With PBE, we obtain for CdMgPI (P3m1) ((0001) biaxial strain ε$_{∥}$ = -1%, ordered-cell indexing) a lattice constant a of 4.302 Å and a lattice constant c of 8.186 Å.
In the lab, GeS (orthorhombic (GeS-type, Pnma)) shows an ionisation energy of 5.7 eV (photoemission). With rev-vdW-DF2, we obtain for a sheet of orthorhombic GeS (Pnma) (2 layers) an ionization potential of 5.11 eV.
With r2SCAN, we obtain for the (0001) surface of trigonal Te (P3121) (11.9 Å film) (remark: doubtful: it includes the strain energy of another functional's geometry) a surface energy of 0.42 J/m2.
With LDA, we obtain for a (100) slab of Al$_{2}$ScLaO$_{6}$ (Imm2) (10.7 Å thick layer) (remark: doubtful: it includes the strain energy of another functional's geometry) a surface energy of 1.52 J/m2.
Calculations on a (100) slab of beta-gallium oxide (C2/m) (12.1 Å thick layer) with HSE06@PBE yield an ionization potential of 8.40 eV.
Calculations on MgCd4ZnSe3S3 (Pm) with MACE-MPA-0 (machine-learned potential) yield a shear modulus (Hill average) of 15.86 GPa, a Young's modulus (Hill average) of 42.77 GPa, a highest zone-centre vibration of the computed cell of 311.5 cm⁻¹, an energy of mixing from MgCd4ZnSe6 and MgCd4ZnS6 in the Pm structure of 6.501 meV/atom, a Poisson's ratio (Hill average) of 0.349 and a longitudinal speed of sound in a polycrystal of 3.873 km/s.
Calculations on a neutral Ga-on-In antisite (site 1 of 3) in In3Ga2AlN6 (Cm) (36-atom cell, from the pure elements) with BLYP (remark: doubtful: it includes the strain energy of another functional's geometry) yield a formation energy of -1.80 eV.
With MACE-MPA-0+D3(BJ) (machine-learned potential), we obtain for Ga$_{9}$In$_{2}$AlSe$_{3}$S$_{9}$ (P31m) a volume of 23.7 Å³/atom.
With PBE, we obtain for V substituting for Sn (next to 6 Se) in a sheet of Sn2Se3S (1 in 12) a largest spin moment on one atom of 1.018 μB.
With PBEsol, we obtain for a thin (101)-oriented layer of CuAl$_{2}$ (approx. thickness 8 Å, Ru instead of the outermost Cu) a work function of 4.71 eV.
With PBE, we obtain for the neutral point defect $\mathrm{P_{Sb}}$ in Al$_{6}$P$_{3}$Sb$_{2}$As (C2) (supercell size: 36 atoms, reference: pure elements) a formation energy of -1.08 eV.
With WC, we obtain for ordered Ba$_{0.5}$Sr$_{0.5}$TiO$_{3}$ (I4mm) (remark: doubtful: it includes the strain energy of another functional's geometry) an energy of mixing from BaTiO3 and SrTiO3 in the P4mm structure of 8.425 meV/atom.
Calculations on MoPBr (R3m) with PET-MAD-S 1.6 (machine-learned potential) (remark: doubtful: it includes the strain energy of another functional's geometry) yield a formation energy of -0.30 eV/atom.
With vdW-DF2, we obtain for the neutral point defect $\mathrm{V_{Se}}$ (site 3 of 3) in ordered MoS$_{0.5}$Se$_{1.5}$ (P3m1) (supercell size: 24 atoms, reference: pure elements) (remark: doubtful: it includes the strain energy of another functional's geometry) a formation energy of 1.63 eV.
With PET-OMat-S (machine-learned potential), we obtain for a (110) slab of zinc-blende copper(I) chloride (5.6 Å thick layer) a surface energy of -0.04 J/m2.
With HSE03, we obtain for a (100) slab of GeSc$_{2}$Te$_{4}$ (I$\bar{4}$m2) (8.9 Å thick layer) an electron affinity of 3.97 eV.
With vdW-DF2, we obtain for the point defect $\mathrm{Pb_{Sn}}$ in SnMn$_{3}$ (P6$_{3}$/mmc) (1 out of 6) a density of states within about 0.4 eV of the Fermi level of 1.032 states/eV per atom, a spin polarisation near the Fermi level of 22.83 %, a net spin moment of the cell of 30.13 μB and a largest spin moment on one atom of 1.757 μB.
With PBEsol, we obtain for the point defect $\mathrm{Sb_{Mg}}$ in periclase (magnesium oxide) (1 out of 16) a substitution energy of 8.47 eV.
Calculations on rhombohedral AsK4PZn (R3m) with PBEsol yield a formation energy of -0.40 eV/atom.
With SCAN, we obtain for Ba$_{2}$OI$_{2}$ (Ibam) a calculated widest gap near the Fermi level of 3.381 eV and a calculated gap between filled and empty levels of 3.381 eV.
Calculations on a (101) slab of ThCr2Si2-type Co$_{2}$LaP$_{2}$ (7.1 Å thick layer) with PBE yield a density of states within about 0.2 eV of the Fermi level of 0.592 states/eV per atom and a largest spin moment on one atom of 0.000 μB.
With HSE06, we obtain for ordered Y$_{3}$Ta$_{0.5}$Nb$_{0.5}$O$_{7}$ (C2/m) (remark: doubtful: it includes the strain energy of another functional's geometry) an energy of mixing from Y3TaO7 and Y3NbO7 in the Cmcm structure of 0.006 meV/atom.
Calculations on a (001) slab of m-hafnium oxide (7.9 Å thick layer) with PBEsol (remark: doubtful: it includes the strain energy of another functional's geometry) yield a surface energy of 1.55 J/m2.
Calculations on the neutral point defect $\mathrm{Si_{Cu}}$ in CuZrSiAs (P4/nmm) (32-atom host supercell) with PBE yield a density of states within about 0.4 eV of the Fermi level of 0.316 states/eV per atom.
With PBEsol, we obtain for K$_{4}$SeS$_{4}$ (P$\bar{4}$3m) a calculated band gap of 1.37 eV.
Calculations on the point defect $\mathrm{C_{B}}$ (site 1 of 2) in GaB$_{2}$As$_{3}$ (P3m1) (1 out of 8) with LDA (remark: doubtful) yield a net spin moment of the cell of 0.265 μB and a largest spin moment on one atom of 0.046 μB.
Calculations on the neutral point defect $\mathrm{Ge_{Ti}}$ in ordered TiSi$_{0.5}$Ge$_{0.5}$ (P2/m) (biaxially strained by +1.5% in the (001) plane (ordered-cell indices), supercell of 24 atoms, chemical potentials of the pure elements) with PET-OMat-S (machine-learned potential) yield a formation energy of 1.79 eV.
Calculations on the (010) surface of HfZrSi2 (P21/m) (7.6 Å film) with PW91 yield a work function of 3.32 eV.
With MACE-MPA-0 (machine-learned potential), we obtain for the neutral point defect $\mathrm{V_{Ni}}$ in InNiLi$_{2}$ (F$\bar{4}$3m) (supercell size: 32 atoms, reference: pure elements) a formation energy of 0.61 eV.
Measurements on Si (Fd-3m) find a volume of 20.02 Å³/atom (300 K, diffraction). With PBE, we obtain for diamond cubic Si (Fd-3m) a volume of 20.4 Å³/atom.
Calculations on the (001) surface of TiGe2O6 (C2) (17.6 Å film) with optB88-vdW (remark: doubtful: it includes the strain energy of another functional's geometry) yield a surface energy of 0.59 J/m2.
With PBEsol, we obtain for a (0001) slab of AlCoO$_{3}$ (R$\bar{3}$) (17.1 Å thick layer) an ionization potential of 5.90 eV.